Q: What does PBE+D3(BJ) give for WMoS3Se in P3m1 (-1.5% uniaxial strain along [1-100]) (remark: doubtful)?
A: The CBM effective mass is 0.64 m_e.

Q: What does WC give for a sheet of copper chloride (CuCl$_{2}$) (in-plane uniaxial ε = +3%, ⊥ shortest lattice translation) (remark: doubtful)?
A: The net magnetic moment μ is 0.04 μB/atom.

Q: What does DFT-LDA give for cobalt hafnium zirconium silicide (Co$_{6}$HfZr$_{2}$Si$_{6}$) in C2/m (-1.5% axial strain in the [100] direction)?
A: The cell volume per atom is 12.7 Å^3/atom.

Q: What does DFT (PBEsol) give for InGaSb2 in P3m1 (-3% uniaxial strain along [11-20], other dimensions held)?
A: The average nearest-neighbor distance ⟨d$_{NN}$⟩ is 2.672 angstrom, the d$_{min}$(Sb–first shell) is 2.639 angstrom and the maximum first-shell bond length around antimony is 2.803 angstrom.

Q: What does BLYP give for Ta$_{6}$CN$_{2}$ in P312?
A: The cell volume per atom is 14.0 Å^3/atom.

Q: What does DFT-LDA give for In$_{4}$GeO$_{8}$ in C2/m?
A: The CBM effective mass is 0.20 m_e.

Q: What does HSE06@PBE give for GeSi$_{3}$O$_{8}$ in C2 (biaxial ε$_{∥}$ = -2%, (100) plane)?
A: The calculated band gap is 6.94 eV.

Q: What does r2SCAN meta-GGA give for gallium aluminum oxide (GaAlO$_{3}$) in R32?
A: The calculated E$_{g}$ (direct) is 4.986 eV.
As measured, GaAlO3 (alloy, R-3c) has a band gap of 6.45 eV (film, XPS energy-loss onset).

Q: What does r2SCAN meta-GGA give for zinc bismuth titanium oxide (ZnBi$_{2}$TiO$_{6}$) in R3?
A: The CBM effective mass is 1.36 m_e.

Q: What does DFT (PBEsol) give for scandium tantalum oxide (ScTaO$_{4}$) in I$\bar{4}$m2?
A: The ε(0) is 30.6.

Task: estimate the PET-OMat-S (machine-learned potential) result for corundum-type In2O3 in R-3c (+3% uniaxial strain along [0001]).
Answer: cell volume per atom 13.5 Å^3/atom
In the lab, unstrained In2O3 (R-3c) shows a volume of 12.61 Å³/atom (diffraction).

Q: What does DFT (PBE) give for tungsten molybdenum nitride (WMo$_{2}$N$_{3}$) in P$\bar{3}$m1 (remark: doubtful: it includes the strain energy of another functional's geometry)?
A: The enthalpy of formation is -0.33 eV per atom.

Task: estimate the GFN1-xTB (tight binding) result for WSSe in P$\bar{3}$m1 (biaxial ε$_{∥}$ = -1.2%, (0001) plane).
Answer: strain energy per atom 3.645 meV atom⁻¹ and half-trace of the in-plane stress tensor (compression negative) -2.768 GPa

Q: What does optB88-vdW give for Ta in Im-3m (+4.5% biaxial strain in the (110) plane, other dimensions held)?
A: The electronic DOS in a window of about ±0.2 eV centered on the Fermi energy is 1.552 states/eV per atom, the Fermi-surface average of v$_{F}$ is 5.184 10⁵ m/s, the strain energy per atom is 88.92 meV atom⁻¹ and the half-trace of the in-plane stress tensor (compression negative) is 15.36 GPa.

Task: estimate the DFT (PBEsol) result for Hg4SSeTe2 in P3m1.
Answer: enthalpy of formation -0.17 eV per atom

Q: What does DFT (PBEsol) give for the Pt-Co-Al compound PtCo$_{2}$Al$_{6}$ in Immm (with the lattice vectors of PtCo$_{2}$Si$_{6}$)?
A: The average nearest-neighbor distance ⟨d$_{NN}$⟩ is 2.338 angstrom and the first-shell ⟨d⟩ at the Al site is 2.575 angstrom.

Q: What does r2SCAN+rVV10 give for Al$_{2}$SeS in R3m (at 4.5 gigapascals)?
A: The cell volume per atom is 21.1 Å^3/atom.

Q: What does PBE+D3(BJ) give for 1T-SnSe$_{2}$ in P$\bar{3}$m1?
A: The cell volume per atom is 25.6 Å^3/atom.
In experiments on it, the volume is 25.73 Å³/atom (diffraction).

Task: estimate the DFT (PBEsol) result for the Co-Pt-Ni compound CoPt$_{2}$Ni in Cmmm (biaxial ε$_{∥}$ = +2%, (010) plane).
Answer: unit cell dimension a 5.453 angstrom, b-axis lattice constant 7.049 angstrom, cell parameter along the c axis 2.724 angstrom, density ρ 16.11 g/cm³, average nearest-neighbor distance ⟨d$_{NN}$⟩ 2.611 angstrom and d$_{min}$(Pt–first shell) 2.611 angstrom

Task: estimate the MACE-MPA-0 (machine-learned potential) result for Ga$_{5}$P$_{2}$As$_{3}$ in I$\bar{4}$m2 (biaxial ε$_{∥}$ = -0.8%, (001) plane).
Answer: cell volume per atom 22.3 Å^3/atom

Task: estimate the HSE06@PBE result for vacancy-ordered double perovskite Cs$_{2}$SnI$_{6}$ (-2.25% axial strain in the [111] direction).
Answer: calculated E$_{g}$ (direct) 0.918 eV

Q: What does PBE+D3(BJ) give for HgZn$_{2}$PBi in P4mm?
A: The cell volume per atom is 24.2 Å^3/atom.

Q: What does DFT (PBE) give for the Li-Ti-Zn compound Li$_{3}$Ti$_{2}$Zn$_{3}$ in P4mm?
A: The enthalpy of formation is 0.08 eV per atom.

Q: What does DFT (PBEsol) give for Mg$_{2}$AsCl in P3m1 (+2.4% biaxial strain in (0001), no Poisson relaxation)?
A: The average nearest-neighbor distance ⟨d$_{NN}$⟩ is 2.557 angstrom, the d$_{min}$(As–first shell) is 2.629 angstrom and the maximum first-shell bond length around arsenic is 2.715 angstrom.